Calculated properties

Pd2NiAu (space group P4/mmm), (110) surface, 5.9 Å film; HSE06 hybrid DFT (remark: doubtful: the cells may be in different spin or electronic states, so their differences needn't come from the stated change); density of states N(E) averaged over approximately E$_{F}$ ± 0.2 eV 0.250 states/eV per atom; spin polarization near the Fermi level -28.16 %
Hf$_{2}$WIrO$_{8}$ (space group Cmmm, no. 65), neutral B interstitial, periodic cell with 24 atoms; r2SCAN+D3(BJ) (remark: doubtful); net spin magnetization integrated over the cell 1 μB; max. atomic spin moment m$_{s}$ 0.222 μB
MgCe (space group Pm-3m), neutral Mg vacancy, 32-atom cell, Ce-rich; GGA-PBEsol; E$_{form}$ 1.59 eV
CaFeCoC2 (space group I-4m2), Cd substituting for Ca, 1 in 5; HSE06 hybrid DFT; energy of substitution 2.87 eV
BaAu$_{8}$Zn$_{4}$ (space group C2/m, no. 12), Ag dopant on an Au site (14-fold site), substitution level 1/16; r2SCAN meta-GGA; cell parameter a 10.82 angstrom; cell parameter along the b axis 9.349 angstrom; unit-cell edge length c 5.412 angstrom; ⟨d⟩ from the doped site to its 14 NNs 3.062 angstrom; relative change in volume per atom 0.037 %
Sc$_{4}$Pt$_{2}$Ag (space group R$\bar{3}$m, no. 166), (0001) surface plane, 7.4 Å thick film; GGA-PBEsol; work function Φ 2.79 eV
dicalcium manganate (space group Pbam, no. 55), (010) surface plane, 13.9 Å thick film; PBEsol+U (remark: doubtful: it includes the strain energy of another functional's geometry); E$_{surf}$ 1.78 J m-2
ScTiCu$_{4}$GaAl (space group P4/mmm, no. 123); EV93; density of states N(E) averaged over approximately E$_{F}$ ± 0.4 eV 0.320 states/eV per atom
SrBiO$_{2}$Cl (space group P2$_{1}$/m, no. 11); r2SCAN+D4; average electron effective mass 0.84 m_0
cassiterite (tin dioxide), Br dopant on an O site, substitution level 1/16; r2SCAN+D3(BJ)-ATM; energy of substitution 5.28 eV
Pd10SeS (space group P-1); GGA-PBEsol (remark: doubtful: the cell and its end members may not have kept one structure); enthalpy of mixing ΔH$_{mix}$ from the C2/m end members Pd$_{5}$Se and Pd$_{5}$S 0.679 meV/atom
Zr3GeO8 (space group I-42m), Pb substituting for Ge, 1 in 4; DD-PBE0; theoretical widest gap in the density of states around E$_{F}$ 4.949 eV; theoretical E$_{LUMO}$ − E$_{HOMO}$ 4.949 eV
Ba$_{4}$As (space group Pm$\bar{3}$m, no. 221), Ge dopant on an As site, x_Ge = 25%; r2SCAN+rVV10 (remark: doubtful); density of states N(E) averaged over approximately E$_{F}$ ± 0.4 eV 1.001 states/eV per atom
SrGe$_{2}$O$_{5}$ (space group P$\bar{1}$, no. 2), neutral Sr vacancy, vs. pure elements, 48 atoms/cell; HSE06 hybrid DFT (remark: doubtful: it includes the strain energy of another functional's geometry); E$_{form}$ 10.47 eV
In$_{2}$Sb$_{4}$Se$_{4}$Te$_{5}$ (space group Cm, no. 8), two-dimensional crystal, 1L; r2SCAN+D3(BJ)-ATM; cleavage energy E$_{cl}$ 0.25 J m-2
SnSi4C3Ge2 (space group Imm2); DFT-LDA (remark: doubtful: it includes the strain energy of another functional's geometry); ΔH$_{f}$ 0.25 eV per atom
CoAu$_{3}$Cu$_{2}$Sn$_{6}$ (space group C2/m, no. 12), (100) surface plane, 13.0 Å thick film; r2SCAN+rVV10; work function Φ 4.79 eV
Rh3Te8 (space group R-3), Se substituting for Te (4-fold site), 1 in 24; AM05 (remark: doubtful: it includes the strain energy of another functional's geometry); energy of substitution 0.14 eV
YTlSSe (space group P6$_{3}$mc, no. 186); r2SCAN meta-GGA; cell parameter a 4.085 angstrom; unit-cell edge length c 15.32 angstrom
GaAlSe$_{3}$ (space group Cc, no. 9); DFT-LDA; theoretical bandgap energy 1.36 eV
YAg$_{9}$Bi$_{2}$ (space group C2/m, no. 12), neutral Y-on-Ag antisite defect (site 1 of 3), vs. pure elements, 36 atoms/cell; BEEF-vdW (remark: doubtful: it includes the strain energy of another functional's geometry); E$_{form}$ -0.49 eV
BaAuGe, (11$\bar{2}$0)-oriented slab, roughly 9 angstroms thick, using the ordered phase's crystallographic axes, outermost barium atoms replaced by strontium; HSE06 hybrid DFT; density of states N(E) averaged over approximately E$_{F}$ ± 0.2 eV 0.768 states/eV per atom
Bi$_{2}$OS$_{2}$ (space group Cmc2$_{1}$, no. 36); GW (G0W0 from r2SCAN); theoretical bandgap energy 2.01 eV; vs experiment: Bi2OS2 (tetragonal layered, CeOBiS2 type, P4/nmm): band gap 0.99 eV (powder, diffuse reflectance)
AcPtI, neutral I-on-Pt antisite defect in a sheet, vs. pure elements, 24 atoms/cell; r2SCAN+rVV10; E$_{form}$ 0.81 eV